Formula; Space group; System; observed; Functional; Result
AuCsSe; Cmcm; [100] axis strained by +3.6%, remaining dimensions unchanged; -; HSE06@PBE; computed smallest valence-to-conduction band gap at the same k-point 2.732 eV
Ti2CoCu; P4/mmm; +6.75% shear strain between [100] and [001]; -; WC; "near-Fermi-level density of states (DOS, window half-width ≈ 0.2 eV) 1.247 states/eV per atom; electron spin polarization in an energy window around EF -1.11 %"
cubic perovskite PbSnO3; Pm-3m; -; PbSnO3 (Fd-3m): band gap 2.8 eV (powder, UV-vis diffuse reflectance); HSE06; computed smallest valence-to-conduction band gap at the same k-point 3.799 eV
ordered In0.25Ga0.25Al0.5Sb; R3m; -; -; SevenNet-l3i5 (machine-learned potential); B0 38 GPa
ordered In0.5Ga0.5Se; R3m; pressurized to 4 GPa; -; r2SCAN+D3(BJ); ΔV/V0 -9.609 %
Mo3TiS4Se4; Pm; -; -; PBE+D3(BJ); computed energy gap 0.00 eV
In2GaYN4; Pm; -; -; r2SCAN; volume 15.0 Å3/atom
Mn2NCl; P3m1; FM state; -; PBEsol; volume 12.5 Å3/atom
tetragonal perovskite TiBaO3; -; -; -; PET-OMat-S (machine-learned potential); E − E(Amm2) 3.13 meV atom⁻¹
SnSi5; P3m1; (0001) in-plane biaxial strain of -2.4%; -; PBEsol; lowest optical phonon frequency at Γ (imaginary shown as negative) 61.37 cm^-1
ordered CdMnSe0.5Te1.5; P3m1; ε_[1-100] = +0.5%, uniaxial; -; PBE; mean transverse strain ε_trans -0.182 %
Al3NiRhIr; P4mm; -; -; LDA; E_f -0.89 eV per atom